Calculated properties

* ordered ScSe0.5S0.5 in R-3m: MS-PBEl volume 19.4 Å³ per atom
* ScSb3STe5 in Pm: HSE06+D3(BJ) mean electron mass 0.27 electron masses
* TiTa7 in P4/mmm: DFT-r2SCAN density 15.24 g/cm³, mean distance to the nearest neighbour 2.853 Å, lattice constant a 4.672 Å, lattice constant c 6.564 Å, mean distance from the Ta site to its 8 nearest neighbours 2.854 Å
* AgAu2TeSe3Cl in Cm: DFT-r2SCAN mean distance from the Cl site to its 2 nearest neighbours 2.641 Å
* Cs2OsO2Br4 in C2/m: DFT-HSE06 mean electron mass 0.96 electron masses
* Sn3Ge8Si in P3m1: DFT-r2SCAN lattice constant a 4.145 Å, lattice constant c 20.57 Å, density 5.237 g/cm³, mean distance to the nearest neighbour 2.499 Å
* HfNbW2C4 in Pmm2: DFT-HSE06 volume 10.9 Å³ per atom
* ScAuO2 in R-3m, ε_biax = +2% in the (0001) plane: DFT-r2SCAN lattice constant a 3.310 Å, lattice constant c 18.07 Å, density 7.956 g/cm³, mean distance to the nearest neighbour 2.066 Å, shortest distance from Au to its first shell of neighbours 2.040 Å, longest distance from Au to its first shell of neighbours 2.040 Å
* VSi2C3 in P3m1: MS1 volume 10.9 Å³ per atom
* ordered Cd0.4Hg0.6Te in R3m: DFT-PBEsol lowest optical phonon at the zone centre (negative if imaginary) 16.63 cm⁻¹, mean lattice thermal conductivity at 300 K 1.653 W/(m K), lattice thermal conductivity across the c axis at 300 K 1.807 W/(m K), mean lattice thermal conductivity at 300 K with a single isotope of each element 1.662 W/(m K) [lab value: Cd0.4Hg0.6Te (alloy, F-43m): thermal conductivity 0.924 W/(m K) (298 K, laser flash)]
* Mg2TiAl in P4/mmm: AM05 density of states within about 0.2 eV of the Fermi level 0.590 states/eV per atom, mean Fermi velocity 3.737 10⁵ m/s
* hexagonal gadolinia in P-3m1, +3.38% shear, axes [1-100] and [0001]: DFT (LDA) largest spin moment on one atom 6.869 μB
* Cu2ZnGeTe4 in I-4, -1% biaxial strain in the (001) plane: DFT-HSE06 calculated band gap 0.70 eV
* FrLuS2 in P63/mmc: DFT-HSE06 calculated smallest direct gap 3.270 eV
* Ti4NiAg in P4/mmm: PET-OMat-S (machine-learned potential) shear modulus (Hill average) 55.66 GPa, Young's modulus (Hill average) 144.7 GPa, elastic constant C11 194.5 GPa, elastic constant C12 65.75 GPa, elastic constant C13 100.1 GPa, elastic constant C33 162.3 GPa
* Ga2Al2N3P in P3m1, at 5 GPa: DFT-HSE06 volume 12.4 Å³ per atom
* Ba2InO3Cl in P4/nmm: DFT-HSE06 calculated smallest direct gap 4.102 eV
* Hf2WGa3 in R-3m: DFT-HSE06 calculated band gap 0.00 eV
* ordered Ba0.5Sr0.5MoO4 in Pm, biaxially strained by +1.6% in the (100) plane, cell otherwise fixed: PET-OMAD-S (machine-learned potential) energy relative to the unstrained cell 2.563 meV/atom, mean in-plane stress, positive in tension 1.537 GPa
* AgSn2Bi3 in Cc: r²SCAN+rVV10 volume 36.6 Å³ per atom
* ordered GeS0.2Se0.4Te0.4 in R3m: DFT-PBEsol calculated band gap 0.34 eV
* InAlPSb in Pm: DFT-PBEsol energy of formation -0.18 eV per atom
* CsHI2 in I4/mcm: DFT (LDA) (remark: doubtful: it includes the strain energy of another functional's geometry) energy of formation -1.09 eV per atom
* LaSnN in P4/nmm, at the lattice parameters of LaSnO: MS2 density of states within about 0.2 eV of the Fermi level 0.861 states/eV per atom
* Ta2V3Fe in R-3m: BEEF-vdW energy of formation -0.19 eV per atom
* NiCo2Cd3 in P4/mmm, at the lattice parameters of NiCo2Al3: DFT-r2SCAN (remark: doubtful; without LO-TO splitting) top optical phonon 336 cm⁻¹
* Ca2ZnF6 in P-3m1: DD-PBE0 calculated smallest direct gap 10.74 eV
* ordered Ga1.5Al0.5AsBi in Pmm2: PET-OMat-S (machine-learned potential) volume 28.5 Å³ per atom
* ordered Ba0.5Sr0.25Ca0.25Te in Cmmm: TASK hole mass (harmonic mean over directions) 0.445 m_e
* LaCoH6 in R-3m, biaxially strained by -1.5% in the (0001) plane, cell otherwise fixed: DFT-PBEsol (remark: without LO-TO splitting) top optical phonon 1939 cm⁻¹
* RhAgCu2 in Fm-3m: PET-MAD-S 1.6 (machine-learned potential) energy of formation 0.10 eV per atom
* ordered Mg0.2Hg0.8S0.2Te0.8 in Imm2: LAK (remark: doubtful: it includes the strain energy of another functional's geometry) energy of formation -0.25 eV per atom